Compound & Space group & System & Theory & Remark & Result & experiment \\
\hline
HfTi3C2N2 & P4/mmm & neutral N vacancy (next to 2 Hf and 4 Ti), 32-atom cell, from the pure elements & LDA & doubtful: it includes the strain energy of another functional's geometry & ΔE$_{f}$ 4.27 eV & - \\
tetragonal ordered Ba$_{2.5}$Ca$_{0.5}$Mg$_{2}$ & P4/mmm & Mg-site In (site 2 of 2), on 1 of 16 sublattice sites & r2SCAN & - & lattice parameter a 4.339 Å; unit cell dimension c 23.49 Å; average distance from the dopant site to its 8 nearest neighbors 3.677 Å; relative variation of the volume per atom -0.528 % & - \\
triclinic indium gallium aluminum phosphide InGa$_{2}$AlP$_{4}$ & P1 & P-site Ge (site 4 of 8), on 1 of 16 sublattice sites & r2SCAN & - & lattice parameter a 3.908 Å; length of lattice vector b 6.968 Å; unit cell dimension c 13.67 Å; average distance from the dopant site to its 4 nearest neighbors 2.429 Å; relative variation of the volume per atom 0.767 % & - \\
triclinic lanthanum platinum antimonide LaPt$_{5}$Sb & P$\bar{1}$ & neutral antisite Sb on the Pt sublattice (site 1 of 5), periodic cell with 42 atoms & r2SCAN & - & average outward breathing displacement of the defect's nearest neighbours 0.062 Å; largest atomic shift in the host crystal 0.390 Å & - \\
tetragonal K$_{2}$CdGeSe$_{4}$ & I$\bar{4}$2m & (100) surface, 7.9 Å thick film & HISS & - & computed VBM–CBM gap 3.59 eV & - \\
hexagonal Zn$_{2}$In$_{3}$ intermetallic & P6$_{3}$/mmc & In-site Cd (10-fold site), on 1 of 18 sublattice sites & LDA & - & density of electronic states g(E) within roughly 0.4 eV on either side of the Fermi level 0.371 states/eV per atom & - \\
Pd7Cu5 & - & (100) film, about 7 Å thick ({10-10} on the underlying hexagonal axes), with Li for the outermost Cu & r2SCAN & - & workfunction 4.44 eV & - \\
NbPd3 & P63/mmc & - & LAK & - & computed VBM–CBM gap 0.00 eV & - \\
tetragonal zirconium copper silicide ZrCu$_{2}$Si$_{2}$ & I4/mmm & - & PBEsol & - & density of electronic states g(E) within roughly 0.2 eV on either side of the Fermi level 0.254 states/eV per atom; G$_{H}$ 75.84 GPa; E$_{Hill}$ 196.2 GPa; elastic stiffness constant C$_{11}$ 242.5 GPa; elastic stiffness constant C$_{12}$ 105.2 GPa; elastic stiffness constant C$_{13}$ 117.9 GPa & - \\
tetragonal NbSn$_{2}$ intermetallic & I4/mcm & (101) surface, 10.8 Å thick film & PBEsol & - & workfunction 4.34 eV & - \\
anti-K2NiF4-type Ca$_{4}$Bi$_{2}$O & - & Bi-site Se, on 1 of 10 sublattice sites & PET-OMat-S (machine-learned potential) & - & energy of substitution -1.29 eV & - \\
orthorhombic Cu$_{3}$AsS$_{4}$ & Pmn2$_{1}$ & Cu-site In (site 2 of 2), on 1 of 12 sublattice sites & PBEsol & - & energy of substitution 0.35 eV & - \\
Ca4PtAu & P4/mmm & (101) surface, 12.1 Å film & PBEsol & - & workfunction 2.77 eV & - \\
hexagonal hafnium chromium silicide Hf$_{2}$Cr$_{3}$Si & P6$_{3}$/mmc & Hf-site La, on 1 of 12 sublattice sites & r2SCAN & - & lattice parameter a 4.975 Å; unit cell dimension c 8.283 Å; average distance from the dopant site to its 16 nearest neighbors 3.017 Å; relative variation of the volume per atom 1.297 % & - \\
orthorhombic calcium magnesium antimonide CaMgSb$_{2}$ & Pmmn & (100) surface, 6.5 Å thick film & PBEsol & - & workfunction 4.26 eV & - \\
tetragonal lanthanum silver copper germanide La$_{2}$AgCu$_{4}$Ge$_{3}$ & P$\bar{4}$m2 & neutral Ge monovacancy (5-fold site), pure-element reservoirs, 30-atom supercell & PET-OMAD-S (machine-learned potential) & - & ΔE$_{f}$ 1.76 eV & - \\
tetragonal V$_{2}$Co$_{2}$Zn intermetallic & P4/mbm & (101) surface, 9.9 Å thick film & PBEsol & - & workfunction 4.10 eV & - \\
IrIn2 & Fm-3m & - & HSE06 & - & density of electronic states g(E) within roughly 0.4 eV on either side of the Fermi level 0.418 states/eV per atom; G$_{H}$ 38.04 GPa; E$_{Hill}$ 103.1 GPa; elastic stiffness constant C$_{11}$ 169.1 GPa; elastic stiffness constant C$_{12}$ 94.21 GPa; elastic stiffness constant C$_{44}$ 38.45 GPa & - \\
2H-WSe2 & P63/mmc & - & r²SCAN+D3(BJ) & - & lattice parameter a 3.299 Å; unit cell dimension c 13.07 Å; calculated density 9.210 g/cm³; mean nearest-neighbour distance 2.530 Å; mean interatomic distance between selenium and its 3 nearest neighbouring atoms 2.530 Å & a = 3.287, c = 12.983 Å (2H hexagonal, powder, 300 K, synchrotron XRD), density = 9.2 g/cm³ (hexagonal, 298 K) \\
tetragonal Ru$_{4}$Ir$_{4}$Ni intermetallic & I4/mmm & - & HSE12s & - & density of electronic states g(E) within roughly 0.2 eV on either side of the Fermi level 0.639 states/eV per atom & - \\
rhombohedral Pd$_{2}$NiAu intermetallic & R$\bar{3}$m & - & PBEsol & without LO-TO splitting & ω$_{max}$(Γ) 255 cm-1 & - \\
B2 PdAl & Pm$\bar{3}$m & Pd-site Mg, on 1 of 16 sublattice sites & PBEsol & - & density of electronic states g(E) within roughly 0.4 eV on either side of the Fermi level 0.322 states/eV per atom & - \\
ordered In$_{0.25}$Ga$_{0.75}$Se & - & neutral Ga monovacancy (site 1 of 3) in a sheet, pure-element reservoirs, 32-atom supercell & LDA & doubtful: it includes the strain energy of another functional's geometry & ΔE$_{f}$ 1.84 eV & - \\
scheelite-type SrMoO4 & I41/a & Rh substituting for Mo, 25% Rh & r²SCAN+rVV10 & - & computed energy of the lowest unoccupied state relative to the highest occupied state 0.344 eV & - \\
tetragonal Pt$_{12}$Ni$_{3}$Cu intermetallic & P4/mmm & - & HSE06 & - & density of electronic states g(E) within roughly 0.4 eV on either side of the Fermi level 0.597 states/eV per atom; degree of spin polarisation around E$_{F}$ -2.92 %; maximum site-projected spin moment 1.419 μB & - \\
orthorhombic indium aluminum phosphide In$_{2}$AlP$_{3}$ & Cmc2$_{1}$ & (010) surface, 10.5 Å thick film & HSE06 & - & ionization potential (IP) 5.52 eV & - \\
rhombohedral caesium iodate & R3m & I-site Si, doped with 14.3% silicon and biaxially strained by -1.6% in the (0001) plane & PBEsol+D3 & doubtful & cell spin magnetic moment 0.410 μB; maximum site-projected spin moment 0.060 μB & - \\
monoclinic yttrium zirconium oxide Y$_{2}$ZrO$_{5}$ & C2/c & O-site Cl (site 3 of 3), on 1 of 20 sublattice sites & MACE-MPA-0 (machine-learned potential) & - & energy of substitution 2.78 eV & - \\
monoclinic Ag$_{5}$F$_{3}$Br$_{2}$ & C2/m & neutral Ag monovacancy (4-fold site), periodic cell with 30 atoms & r2SCAN & - & average outward breathing displacement of the defect's nearest neighbours 0.250 Å; largest atomic shift in the host crystal 0.383 Å & - \\
Ti5Ru4Al & P4/mmm & (110) surface, 8.7 Å film & HISS & - & computed VBM–CBM gap 0.00 eV & - \\
orthorhombic lead cadmium sulfide Pb$_{3}$CdS$_{4}$ & Imm2 & Pb-site Ag (5-fold site), on 1 of 9 sublattice sites & rVV10 & - & energy of substitution 1.49 eV & - \\
FeNi6 & I4/mmm & (100) surface, 6.1 Å film & PBEsol & - & computed VBM–CBM gap 0.00 eV & - \\